compound; symmetry; system; functional; remark; result; experiment
rhombohedral Ge4Si; No. 160; -; HSE06; -; calculated smallest direct gap 1.006 eV; Si0.2Ge0.8 (hexagonal (lonsdaleite, 2H) random alloy, P63/mmc): band gap 0.57 eV (nanostructure, 4 K, photoluminescence)
orthorhombic Ca3TaN3; No. 63; -; HSE12s; -; calculated smallest direct gap 1.185 eV; -
BaMgSe2; P63/mmc; -; WC; -; calculated smallest direct gap 1.611 eV; -
monoclinic Ag3Cd2BiO6; No. 12; -3% equibiaxial strain in (010); HSE06; doubtful; calculated smallest direct gap 0.977 eV; -
rhombohedral In3GaSe2S2; No. 160; -; rVV10; -; calculated smallest direct gap 0.271 eV; -
monoclinic Ag2InGaSe2Te2; No. 5; -; TASK; -; calculated smallest direct gap 1.203 eV; -
trigonal SrNiSeO6; No. 149; -; r²SCAN; -; calculated smallest direct gap 1.649 eV; -
monoclinic Cu2CdSnSSe3; No. 8; +3% [010] uniaxial strain; HSE06; -; "calculated smallest direct gap 0.748 eV; energy relative to the unstrained cell 4.523 meV/atom; uniaxial stress, positive in tension 2.046 GPa"; -
monoclinic BaSr3Mg2As4; No. 8; -; GW (G0W0 from r²SCAN); -; calculated smallest direct gap 1.828 eV; -
trigonal Zn2Cd4SeTe5; No. 156; -3% equibiaxial strain in (0001); r²SCAN50; -; calculated smallest direct gap 3.610 eV; -
trigonal Cd2ZnTe3; No. 156; +1% equibiaxial strain in (0001); LDA; -; calculated smallest direct gap 0.420 eV; -
monoclinic Cd2Si2P3Sb; No. 5; lattice fixed to that of Cd2Si2P3As; evGW0@r²SCAN; -; calculated smallest direct gap 1.297 eV; -
rhombohedral NaAlS2; No. 166; -; AM05; -; calculated smallest direct gap 2.987 eV; -
triclinic K2Sn2Se5S; No. 1; -; M06-2X; -; calculated smallest direct gap 4.705 eV; -
SrGeSO6; P312; -; r²SCAN; -; calculated smallest direct gap 4.626 eV; -
Cs2SnTeO6; R3; -; TASK; -; calculated smallest direct gap 4.130 eV; -
monoclinic HgTl2PbBr4; No. 12; -; evGW0@r²SCAN; -; calculated smallest direct gap 3.615 eV; -
Cs5F4Cl; C2/m; -; PBEsol; -; calculated smallest direct gap 5.158 eV; -
trigonal Ca3Mg2Cu2As4; No. 164; lattice fixed to that of Sr3Mg2Cu2As4; PBE0; -; calculated smallest direct gap 1.580 eV; -
SnHfO3; R3m; -; M11; -; calculated smallest direct gap 8.996 eV; -
tetragonal Zn2SnSiN4; No. 82; +1% equibiaxial strain in (001); HSE06; -; calculated smallest direct gap 2.853 eV; -
anti-ReO3 Cu3N; -; -; LAK; -; calculated smallest direct gap 1.173 eV; Cu3N (cubic anti-ReO3, Pm-3m): smallest direct gap 1.68 eV (film, 300 K, FTIR transmission and reflection)
rhombohedral Y2ScAlS6; No. 146; -; PBEsol; -; calculated smallest direct gap 2.138 eV; -
In6PAs4Sb; P3m1; -; HISS; -; "calculated smallest direct gap 0.364 eV; hole mass (harmonic mean over directions) 0.161 m_e"; -
monoclinic Ge2C3; No. 12; -; GW (G0W0 from r²SCAN); -; calculated smallest direct gap 1.405 eV; -
orthorhombic SnGe2SiO8; No. 65; -; HSE06; -; calculated smallest direct gap 3.845 eV; -
GeSi3; C2/m; -; rMS-RPBEl; -; calculated smallest direct gap 1.111 eV; -
Al4CO4; I-4; -; evGW0@r²SCAN; -; calculated smallest direct gap 6.091 eV; -
orthorhombic BaCd2S3; No. 71; lattice fixed to that of BaSr2S3; HSE06; -; calculated smallest direct gap 1.335 eV; -
trigonal PbHgSeTe; No. 156; lattice fixed to that of CdHgSeTe; HSE06; doubtful: a control may not isolate what it is meant to, or may not be quite as described; calculated smallest direct gap 0.882 eV; -
SiS2; P3221; at 1.5 GPa; r²SCAN-L; -; calculated smallest direct gap 2.738 eV; -
rhombohedral K4BeAs2; No. 166; -; r²SCAN; -; calculated smallest direct gap 1.347 eV; -